compound	space group	case	theory	remark	result	observed
Ca2CoWO6	P2_1/c	AFM stacking of FM (001) layers	r2SCAN	-	largest atomic spin magnetic moment 2.682 μ_B; energy relative to the ferromagnetically initialized state 1.67 meV per Co atom	-
chromium(III) chloride	Pm-3m	-	PBEsol	doubtful	largest atomic spin magnetic moment 3.893 μ_B	CrCl3 (hexagonal): ordered moment = 2.7 μB (for Cr, neutron diffraction)
TiBi2FeO6	R-3	+3% biaxial strain in the (0001) plane	r2SCAN	-	largest atomic spin magnetic moment 3.673 μ_B; mean in-plane stress σ∥ (positive = tensile) 8.236 GPa	-
BaNiC2O6	R-3m	-	HSE06	not the ground state	largest atomic spin magnetic moment 1.790 μ_B	-
ErOF	R-3m	-	r²SCAN+D3(BJ)	-	largest atomic spin magnetic moment 2.924 μ_B	-
OsCl4	Cmmm	+2% biaxial strain in the (001) plane	r²SCAN+D3(BJ)	-	largest atomic spin magnetic moment 1.423 μ_B; strain energy 1.061 meV per atom; mean in-plane stress σ∥ (positive = tensile) 0.572 GPa	-
Mn2Cl2BrI	R3m	-	HSE06	-	largest atomic spin magnetic moment 4.582 μ_B	-
double perovskite strontium nickel tungstate	I4/m	-	PBEsol	-	largest atomic spin magnetic moment 1.565 μ_B	ordered moment = 1.9 μB (tetragonal B-site ordered double perovskite, for Ni, 1.5 K, neutron powder diffraction)